First-principles data

formula, symmetry, method, remark, result, experiment
EuWO4, I41/a, PBE0, -, volume 14.8 Å³ per atom, -
CeNi2Al3, No. 191, r2SCAN+D4, in its own antiferromagnetic order, magnetic moment 0.00 μB per atom, -
cristobalite-type BPO4, I-4, hybrid DFT (HSE06), -, electronic permittivity 2.45, "electronic permittivity 2.7 (tetragonal I-4, single crystal, in the basal plane, 300 K, FTIR reflectivity)"
TlAgTe2, No. 119, DFT (r2SCAN), -, volume 29.9 Å³ per atom, volume 29.23 Å³/atom (diffraction)
YCo3B2, P6/mmm, revPBE, -, lattice constant a 5.031 Å; lattice constant c 3.026 Å, a = 5.033 Å (298 K)
manganese germanium diarsenide, No. 122, MS2, -, formation energy -0.07 eV per atom, -
LuFe2O4, R-3m, DFT (r2SCAN), -, formation energy -2.35 eV per atom, -
bismuth copper selenium oxide, No. 129, vdW-DF3-opt2, -, volume 17.4 Å³ per atom, -